Calculated properties

Crystal; Space group; Theory; Cell volume per atom [Å^3/atom]; measured
GaNiFe; P63/mmc, no. 194; PBE; 12.3; -
Zn4Au3Ir; Pmm2, no. 25; r2SCAN; 15.1; -
V3NiS6; C2/m, no. 12; r2SCAN; 16.7; -
NaTl2VS4; I-42m; r2SCAN; 25.5; -
Be2ZnN2; Imm2, no. 44; r2SCAN; 11.6; -
ZrS2; Pnma, no. 62; r2SCAN; 18.2; -
AuBeF5; C2/c, no. 15; r2SCAN+rVV10; 11.8; -
RuMnSr2O6; I4/m, no. 87; r2SCAN+rVV10; 11.7; -
PbPt2Gd2; P4/mbm, no. 127; r2SCAN; 22.9; -
CrNdO3; Pnma, no. 62; HSE06; 11.5; volume 11.33 Å³/atom (diffraction)
Ni7Sc4Si6; Im-3m, no. 229; r2SCAN; 13.6; -
Lu5CsSe8; C2/m, no. 12; r2SCAN+rVV10; 28.4; -
NpZn2; P6/mmm; PBE; 18.4; -
GaSc2As; Cmcm, no. 63; r2SCAN; 20.4; -
NiMnGe; P-62m, no. 189; r2SCAN; 13.2; -
PrRu2Ge2; I4/mmm; PBE; 18.8; -
PtSr2; Fm-3m, no. 225; r2SCAN; 33.1; -
YLiTe2; P-3m1, no. 164; r2SCAN+rVV10; 28.5; -
V5B2As; I4/mcm, no. 140; r2SCAN; 11.2; -
Cr; Im-3m, no. 229; r2SCAN; 13.0; volume 11.99 Å³/atom (diffraction)
Pb5O2F6; Cm, no. 8; PBE; 24.0; -
ScNa4O2F3; R-3m, no. 166; r2SCAN; 11.8; -
InAuLa; P-62m, no. 189; PBE; 25.9; volume 24.79 Å³/atom (diffraction)
In2MgSe4; P21/m, no. 11; r2SCAN+rVV10; 27.4; -